DFT results

With r2SCAN+rVV10, we obtain for PtZrS3Se (space group Pm, #6) a photon energy at which the absorption coefficient reaches 10 μm⁻¹ of 1.598 eV, a R at 589 nm of 40.60 %, a 589 nm refractive index of 4.013, an imaginary refractive index (589 nm) of 1.376, a 193 nm refractive index of 1.569 and an imaginary refractive index (193 nm) of 1.749.
With LDA, we obtain for AuIrBa2 (space group R3m, #160) (-2.4% biaxial strain in the (0001) plane) an atomic volume of 34 Å3/atom.
Calculations on face-centered cubic elemental ruthenium (+0.5% biaxial strain in the (111) plane) with LDA yield a density of states within about 0.2 eV of the Fermi energy of 1.036 states/eV per atom, an average Fermi velocity of 7.043 10⁵ m/s, an elastic strain energy of 1.478 meV per atom and a mean in-plane stress (negative in compression) of 3.830 GPa.
Calculations on Sc3YN2 (space group P63/mmc) (+2.4% biaxial strain in the (0001) plane) with PBEsol yield an atomic volume of 17 Å3/atom.
Calculations on PtTi8 (space group I4/mmm, #139) with PBEsol yield a ΔH_f of -0.2 eV/atom.
Calculations on C3H6N8O (space group P2_1/c, #14) with PET-OMat-S+D3(BJ) (machine-learned potential) yield an atomic volume of 10 Å3/atom. Measurements on it find a volume of 9.62 Å³/atom (116 K, diffraction).
With r2SCAN, we obtain for BaBiCuTe3 (space group Cmcm) (on the lattice of BaYCuTe3) a median optical excitation energy of 3.192 eV.
Calculations on PdCuBa4Si6 (space group Fmm2, #42) with r2SCAN yield a computed VBM–CBM gap of 0.0 eV.
Calculations on alpha-PtTi with HSE06 (remark: doubtful: it includes the strain energy of another functional's geometry) yield a ΔH_f of -1.1 eV/atom.
Calculations on Mo2V4ZrHfC6 (space group Pm, #6) (on the lattice of HfZrTa4Mo2C6) with r2SCAN yield a mean nearest-neighbour distance of 2.151 angstrom and a ⟨d_NN⟩ (V site, 3-fold coordination) of 2.077 angstrom.
With HSE06, we obtain for InWO4 (space group Cmmm, #65) (+1% uniaxial strain along [010]) (remark: doubtful: the k-mesh, or the interpolation on it, may be too coarse) a density of states within about 0.2 eV of the Fermi energy of 0.056 states/eV per atom.
Calculations on Ru2CeCP (space group Cmcm, #63) (+1.5% biaxial strain in the (001) plane) with r2SCAN yield an atomic volume of 15 Å3/atom.
With PBEsol, we obtain for AuPt4Ti5 (space group P4/mmm, #123) a lowest ω_opt(Γ) (< 0 if imaginary) of 46.27 cm⁻¹.
Calculations on Sb2Se2Te (space group R-3m, #166) (-2% uniaxial strain along [11-20]) with LDA yield an elastic strain energy of 2.221 meV per atom and a uniaxial stress σ (positive in tension) of -1.308 GPa.
With SG4, we obtain for CsY2TlTe4 (space group P-6m2) an ε(0) of 16.
With TM, we obtain for WPd5Te (space group P4/mmm) (remark: doubtful: it includes the strain energy of another functional's geometry) a ΔH_f of 0.0 eV/atom.
Calculations on CmS2 (space group P21/m) (+1.6% uniaxial strain along [001], other dimensions held) with PBEsol+D4 yield a magnetic moment of 0.0 Bohr magnetons per atom.
Calculations on Au2Ni (space group C2/m, #12) with PBEsol yield a magnetic moment of 0.1 Bohr magnetons per atom.
Calculations on NaInO2 (space group R-3m) (-1.6% uniaxial strain along [1-100]) with PBEsol yield an atomic volume of 12 Å3/atom.
Calculations on Zr4N2O5 (space group I4cm, #108) (+2% biaxial strain in the (110) plane, other dimensions held) with MACE-MPA-0+D3(BJ) (machine-learned potential) yield an elastic strain energy of 14.48 meV per atom and a mean in-plane stress (negative in compression) of 9.065 GPa.
Calculations on Pt4Co4Al (space group I4/mmm) with HSE06 yield a computed VBM–CBM gap of 0.0 eV.
Calculations on Zr2Ti4FeAs2 (space group Amm2) with PBEsol yield an atomic volume of 16 Å3/atom.
With rev-vdW-DF2, we obtain for Al3AuIn3Ge2 (space group P-62m, #189) (+2.4% biaxial strain in the (10-10) plane, other dimensions held) a density of states within about 0.2 eV of the Fermi energy of 0.418 states/eV per atom.
Calculations on Sn6CoLa (space group P4/mmm, #123) with HSE06 (remark: without LO-TO splitting) yield an ω_max(Γ) of 164 cm⁻¹.
Calculations on MgLa2ZrO6 (space group R-3) (+1.5% biaxial strain in the (0001) plane) with M06-HF yield a computed VBM–CBM gap of 13.0 eV.
With WC, we obtain for Ti3VSiC2 (space group Cmcm) (on the lattice of HfTi3SiC2) a density of states within about 0.4 eV of the Fermi energy of 0.543 states/eV per atom.
With r2SCAN, we obtain for Ni2TaAl (space group P4/mmm, #123) a ΔH_f of -0.4 eV/atom.
Calculations on TaSn3Se6Te2 (space group P-6m2) with rev-vdW-DF2 yield a density of states within about 0.4 eV of the Fermi energy of 0.521 states/eV per atom.
With LDA, we obtain for Ir2TaMg (space group Fm-3m, #225) an atomic volume of 15 Å3/atom.
With WC, we obtain for IrB (iridium monoboride) (space group Cmcm, #63) (+1.5% biaxial strain in the (010) plane) a density of states within about 0.2 eV of the Fermi energy of 0.116 states/eV per atom.
With r2SCAN, we obtain for Nb2Ti3Si4 (space group P21/c) a ΔH_f of -0.8 eV/atom.
Calculations on SnClI3 (space group P6_3mc, #186) with r2SCAN+D3(BJ) yield a ΔH_f of -0.8 eV/atom.